First-principles data

- SnSi3O8 in C2: SevenNet-0 (machine-learned potential) bulk modulus 12 GPa
- InPt in Pm-3m: PET-OMat-S (machine-learned potential) bulk modulus 132 GPa
- Mg10AlAs in Amm2: MACE-MPA-0 (machine-learned potential) bulk modulus 44 GPa
- InGaAs2 in P3m1: DFT-PBEsol bulk modulus 60 GPa
- Hf3V3Al6C10 in P-3m1: SevenNet-l3i5 (machine-learned potential) bulk modulus 199 GPa
- wurtzite cadmium monoxide in P63mc: DFT-PBEsol bulk modulus 103 GPa; vs expt.: CdO (monteponite, Fm-3m): bulk modulus = 148 GPa (298 K, isothermal, K' fixed at 4)
- Cs2NaCuO2 in C2/m: DFT-PBEsol bulk modulus 11 GPa
- B4PN3 in P-43m: PET-OMat-S (machine-learned potential) bulk modulus 281 GPa
- LaBi2 in Cmmm: MACE-MPA-0 (machine-learned potential) bulk modulus 48 GPa
- hexagonal close-packed osmium: DFT-PBE bulk modulus 417 GPa; vs expt.: bulk modulus = 426 GPa
- Ba10As5ClBr4 in R-3m: PET-OMat-S (machine-learned potential) bulk modulus 23 GPa
- NiCoF2Cl2 in Cmmm: MACE-MPA-0 (machine-learned potential) bulk modulus 57 GPa
- B1 yttrium monosulphide: optB88-vdW bulk modulus 96 GPa; vs expt.: bulk modulus = 93 GPa (powder, high-pressure energy-dispersive XRD)
- NaCl-type yttrium monoarsenide: CHGNet 0.3.0 (machine-learned potential) bulk modulus 66 GPa
- SrCa2F6 in P-3m1: PET-MAD-S 1.6 (machine-learned potential) bulk modulus 80 GPa
- Sc4In3N7 in R3m: PET-OMAD-S (machine-learned potential) bulk modulus 189 GPa